Computed values

Q: What does PET-OMat-S (machine-learned potential) give for HgPbSSe [P3m1, trigonal]?
A: The elastic constant C11 is 46.42 GPa, the elastic constant C12 is 25.00 GPa, the elastic constant C13 is 20.48 GPa, the elastic constant C33 is 33.03 GPa and the elastic constant C44 is -7.31 GPa.

Q: What does HSE06 give for CaFeCl5 (calcium iron chloride) [C2/c, monoclinic] (remark: not the ground state)?
A: The computed band gap is 2.27 eV.

Q: What does PET-MAD-S 1.6 (machine-learned potential) give for Sc2Au4Cd3 [P-3m1]?
A: The bulk modulus is 84 GPa.

Q: What does r2SCAN give for Ca2Fe2Cu [Immm] (remark: not the ground state)?
A: The density of states within about 0.2 eV of the Fermi level is 0.553 states/eV per atom, the spin polarisation near the Fermi level is -20.44 %, the shear modulus (Hill average) is 29.22 GPa, the Young's modulus (Hill average) is 71.89 GPa, the largest spin moment on one atom is 2.775 μB and the Poisson's ratio (Hill average) is 0.230.

Q: What does LDA give for Sc2FeZn4Ge2 (scandium iron zinc germanide) [I4/mmm, tetragonal] (spin polarisation off)?
A: The density of states within about 0.4 eV of the Fermi level is 0.724 states/eV per atom.

Q: What does r2SCAN give for ScIr2Hf intermetallic [Fm-3m, cubic]?
A: The volume is 17.1 Å³ per atom.

Task: estimate the MACE-MPA-0 (machine-learned potential) result for Cs4CrSnBr12 [R-3m].
Answer: elastic constant C44 4.62 GPa, Poisson's ratio (Hill average) 0.253, longitudinal speed of sound in a polycrystal 1.892 km/s, transverse speed of sound in a polycrystal 1.088 km/s and elastic Debye temperature 106.5 K

Q: What does PET-OMat-S (machine-learned potential) give for CuPtPTe2 [Cmc2_1, orthorhombic] (under biaxial strain of -1% in the (100) plane)?
A: The volume is 21.8 Å³ per atom.

In the lab, Se (R-3) at ambient pressure shows a volume of 27.51 Å³/atom (diffraction).
Q: What does r²SCAN+D3(BJ) give for rhombohedral Se [R-3, rhombohedral] (at 3 GPa)?
A: The volume is 23.8 Å³ per atom.

Q: What does r2SCAN give for Fe2PdAl2B2 (iron palladium aluminum boride) [Cmmm, orthorhombic] (under biaxial strain of -0.8% in the (001) plane)?
A: The net magnetic moment is 0.41 μB per atom.

Task: estimate the PET-OMat-S (machine-learned potential) result for NbMoB (niobium molybdenum boride) [Cmcm, orthorhombic].
Answer: volume 13.0 Å³ per atom

Q: What does r2SCAN give for InRuCaBaO6 [F-43m, cubic] (remark: not the ground state)?
A: The net magnetic moment is 0.30 μB per atom.

Task: estimate the LAK result for Rb2AgNiF6 [Fm-3m].
Answer: net magnetic moment 0.10 μB per atom

Task: estimate the PBEsol result for CdTiN2 (cadmium titanium nitride) [P3m1, trigonal] (constrained to the ZnTiN2 lattice) (remark: doubtful).
Answer: mean electron effective mass 0.90 electron masses

Q: What does r²SCAN+rVV10 give for MnGeSe4 [C2/m, monoclinic] (spin polarisation off)?
A: The volume is 20.1 Å³ per atom.

Q: What does PBEsol give for Ag4In3 intermetallic [I4/mmm, tetragonal]?
A: The volume is 19.4 Å³ per atom.

Q: What does PBEsol give for ordered Sr0.25Ca0.75Mg [P4/mmm, tetragonal]?
A: The lowest optical phonon at the zone centre (negative if imaginary) is 51.01 cm⁻¹.

Task: estimate the RPA@r²SCAN result for CaCu [Pm-3m].
Answer: formation energy 0.01 eV per atom

Q: What does optB88-vdW give for Zr2IrRu3 intermetallic [R-3m, rhombohedral] (under biaxial strain of +1.5% in the (0001) plane) (remark: doubtful: the average over energy may be far from the value at the Fermi level itself, and can even change the other way)?
A: The density of states within about 0.2 eV of the Fermi level is 1.196 states/eV per atom.

Task: estimate the PBEsol result for Pd3Ni3Cd2 intermetallic [Pmmm, orthorhombic].
Answer: computed band gap 0.00 eV

Q: What does HSE06 give for CS2 [P4_2/mnm, tetragonal] (at 0.5 GPa)?
A: The computed band gap is 3.53 eV.

Q: What does MACE-MPA-0 (machine-learned potential) give for Nb8Ru3Cu5 intermetallic [P4mm, tetragonal] (remark: without LO-TO splitting)?
A: The highest zone-center phonon frequency is 197 cm⁻¹.

Q: What does EAM (force field) give for Fe3Ni intermetallic [Cmmm, orthorhombic]?
A: The volume is 11.7 Å³ per atom.

Q: What does r2SCAN give for Sc3AuIn2 [P4/mmm]?
A: The bulk modulus is 83 GPa.

Task: estimate the r2SCAN result for BaRhRuSn2 intermetallic [P4/nmm, tetragonal].
Answer: density 8.227 g/cm³, mean distance to the nearest neighbour 2.855 Å, lattice constant a 4.613 Å, lattice constant c 10.98 Å and mean distance from the Ru site to its 5 nearest neighbours 2.714 Å

Task: estimate the PBEsol result for Cd3SnSeTe3 [Amm2, orthorhombic] (+4.5% shear deformation between [100] and [010]).
Answer: density of states within about 0.2 eV of the Fermi level 0.125 states/eV per atom, energy relative to the unstrained cell 2.013 meV/atom and shear stress 0.451 GPa

When C5H7N11O6 (P-1) is measured, the volume is 9.97 Å³/atom (150 K, diffraction).
Q: What does HSE06+D3(BJ) give for C5H7N11O6 [P-1, triclinic] (remark: doubtful: the cell isn't fully relaxed)?
A: The volume is 10.1 Å³ per atom.

Task: estimate the r²SCAN+D3(BJ) result for Hf3SSe3Te2 [Cm, monoclinic] ((100)-plane biaxial strain: +1.6%, cell clamped out of plane).
Answer: computed smallest direct gap 0.602 eV

Task: estimate the HSE06 result for HgPb4SeTe4 [I4/mmm, tetragonal] (remark: doubtful).
Answer: refractive index at 589 nm 5.875

Experimentally, unstrained SnO2 (P42/mnm) has an electron mass of 0.3 m_e (density-of-states).
Q: What does TASK give for rutile SnO2 [P4_2/mnm, tetragonal] (under biaxial strain of -1.5% in the (100) plane)?
A: The mean electron effective mass is 0.27 electron masses.

Q: What does TASK give for Cd3MnMg4S4Te4 [Cm, monoclinic]?
A: The largest spin moment on one atom is 4.544 μB.

Q: What does LDA give for C10H24P2O4 [C2/m] (at 2 GPa) (remark: doubtful)?
A: The hole mass (harmonic mean over directions) is 2.289 m_e.